Calculated properties

In6AlGaN8 in Cm; MS2 (remark: doubtful: it includes the strain energy of another functional's geometry); ΔH_mix relative to In3GaN4 (Cm) and In3AlN4 (Cm) 0.606 meV/atom
InAl2N2As (11-20) surface in P3m1, 3.5 Å film; DFT (LDA) (remark: doubtful: it includes the strain energy of another functional's geometry); surface energy σ 0.76 J/m2
NaCl-type SnSe; SCAN; volume 27.0 Å³/atom; vs experiment: volume = 27.27 Å³/atom (diffraction)
Ni2TlS2 (1 0 0) surface in I4/mmm, 3.7 Å film; DFT (LDA); surface energy σ 0.61 J/m2